Computed values

GGA-PBEsol predicts that Fe3Pt2Pd3 in P-4m2 (+1.5% biaxial strain in the (001) plane) has an atomic volume of 13.9 Å^3/atom.

r²SCAN predicts that Cs2 F6 Mn1 in P3̄m1 has an atomic volume of 17.8 Å^3/atom.

r²SCAN gives As1 Ba1 O6 Sb1 in P312 an atomic volume of 14.7 Å^3/atom.

r²SCAN predicts that Cd1 Pb1 Sn1 Te3 in P3m1 (+3.6% biaxial strain in the (0001) plane) has an atomic volume of 32.7 Å^3/atom.

rVV10 gives C8H10 in P21/c (at 4 GPa) an atomic volume of 7.0 Å^3/atom. Experiment gives C8H10 (P21/c) at ambient pressure a volume of 9.18 Å³/atom (160 K, diffraction).

HSE predicts that Mg1 Te3 Zn2 in Cc has an atomic volume of 30.5 Å^3/atom.

GGA-PBEsol predicts that MnIr4CuGa2 in P4/mmm (remark: not the ground state) has an atomic volume of 13.3 Å^3/atom.

BEEF-vdW predicts that Ru4 Sb1 Sc3 in R3̄m has an atomic volume of 16.6 Å^3/atom.

GGA-PBEsol predicts that As1 Ga5 In1 Sb5 in P3m1 (-1.2% uniaxial strain along [0001]) has an atomic volume of 28.3 Å^3/atom.

r²SCAN predicts that Ag1 La1 O8 W2 in I4̄ (+1% uniaxial strain along [110]) has an atomic volume of 14.1 Å^3/atom.

rVV10 predicts that C1 Te2 in Pbcn (+0.8% biaxial strain in the (001) plane) has an atomic volume of 34.0 Å^3/atom.

EAM (force field) gives Al2 Ni3 Pd1 Ti2 in P3m1 an atomic volume of 15.5 Å^3/atom.

GGA-PBEsol predicts that Ba3 C3 N3 Rh1 in P6₃/m (at 4 GPa) has an atomic volume of 19.6 Å^3/atom.

GGA-PBEsol predicts that Ag3 In4 Ni5 in P3m1 has an atomic volume of 15.1 Å^3/atom.

r²SCAN gives Hf1 Nb1 Sn2 Ta1 Zr1 in Aem2 an atomic volume of 21.0 Å^3/atom.

GGA-PBEsol gives Br1 Cl3 Cs2 I2 Sn1 in Amm2 an atomic volume of 36.6 Å^3/atom.